First-principles data

Cs2AuPCl6 (P4/mmm) was studied in PBEsol, where its V/N equals 27 Å3/atom.
orthorhombic BC2As (No. 25) (+2% biaxial (100) strain at constant perpendicular cell length) was studied in PBEsol, where its D(E) averaged from about 0.2 eV below to about 0.2 eV above E_F equals 0.028 states/eV per atom, its total energy per atom referenced to zero strain equals 14.30 meV/atom and its average in-plane normal stress (+ tensile, − compressive) equals 12.04 GPa.
monoclinic Zn2Cd3MgO6 (No. 8) (+1.6% biaxial (001) strain at constant perpendicular cell length) was studied in PBE, where its calculated lowest direct bandgap equals 0.361 eV.
fluorite MgF2 (Fm-3m) was studied in PBE (remark: without LO-TO splitting), where its maximum zone-center phonon frequency (no LO-TO splitting) equals 385 cm-1. As measured, MgF2 (rutile, P42/mnm) has a highest zone-centre phonon of 511.2 cm⁻¹ (single crystal, 300 K, Raman spectroscopy).
Within PBEsol, Mn2Sb (P4/nmm) (spins alternating (110) planes) is found to have a net magnetization of 0.5 μ_B/atom. In the lab, Mn2Sb (Cu2Sb (C38) type, P4/nmm) shows a saturation moment per atom of 0.624 μB (extrapolated to 0 K, magnetization).
Within PBE, orthorhombic MnSmC4 (No. 55) is found to have a V/N of 9 Å3/atom.
tetragonal FeMn (No. 123) (+1.6% uniaxial strain parallel to [001]) was studied in MEAM (force field), where its total energy per atom referenced to zero strain equals 0.732 meV/atom and its stress along the uniaxial loading direction (positive for tension) equals 1.249 GPa.
MgZn3Se4 (Pmm2) was studied in PBE+D3(BJ), where its directionally averaged hole effective mass (harmonic mean) equals 0.297 m_e, its isotropic shear modulus μ (Hill approximation) equals 21.44 GPa, its E_VRH equals 56.90 GPa, its Poisson's ratio (Hill) equals 0.327 and its v_L (polycrystal) equals 4.253 km s⁻¹.